DFT results

HSEsol gives Fe1 Ti3 (Immm, #71) a cell volume per atom of 14.4 Å³ per atom.
HISS gives wolframite-type MgMoO4 (P2/c, #13) (-1.2% biaxial strain in the (001) plane) a calculated Eg (direct) of 4.671 eV. Experiment gives unstrained MgMoO4 (C2/m) a band gap of 4.97 eV (single crystal, optical absorption edge).
HSE06 predicts that GeSi3 (R3m) has a calculated band-gap energy of 1.10 eV.
PBEsol predicts that Ag1 S2 Sc1 (P-3m1, #164) has a calculated Eg (direct) of 0.957 eV.